## LaB2 (P6/mmm), +3% biaxial strain in the (11-20) plane, other dimensions held
PET-MAD-S 1.6 (machine-learned potential) results
lowest optical phonon at the zone centre (negative if imaginary): 213.7 cm⁻¹

## mercury zinc sulfide (HgZn₅S₆) (Pm)
DFT (LDA) results
hole mass (harmonic mean over directions): 0.384 m_e

## indium aluminum phosphide (In₂AlP₃) (P3m1), uniaxially strained by -0.8% along [0001]
DFT-PBE results
mean electron effective mass: 0.10 m_e

## tantalum vanadium nitride (TaVN₂) (P6̄m2), biaxially strained by +2% in the (0001) plane
DFT-r2SCAN results
strain normal to the (0001) plane: -0.590 %

## hafnium vanadium oxide (HfVO₄) (P2₁), ferromagnetic (010) planes stacked antiferromagnetically
LDA+U results
remark: doubtful: it includes the strain energy of another functional's geometry
energy relative to the ferromagnetic start: 2.27 meV per V atom

## MnTaN2 (P-6m2)
PET-OMat-S (machine-learned potential) results
remark: not the ground state
volume: 10.1 Å³/atom

## Au (Fm3̄m)
DFT-PBEsol results
volume: 17.3 Å³/atom
lab value: volume 16.96 Å³/atom (diffraction)

## BiSbI₆, nanosheet, isotropic in-plane strain of +1.6%
DFT-r2SCAN results
energy relative to the unstrained cell: 1.739 meV/atom
mean in-plane stress, positive in tension: 0.261 N/m